DFT results

formula, symmetry, case, theory, remark, result, measured
pyrite-type silicon(IV) oxide, -, -, LDA, -, volume 7.2 Å³/atom, "SiO2 (P3221): volume 12.58 Å³/atom (298 K, diffraction)"
MoRuIrO6, P3m1, -0.5% biaxial strain in the (0001) plane, PBEsol, without LO-TO splitting, highest zone-center phonon 600 cm-1, -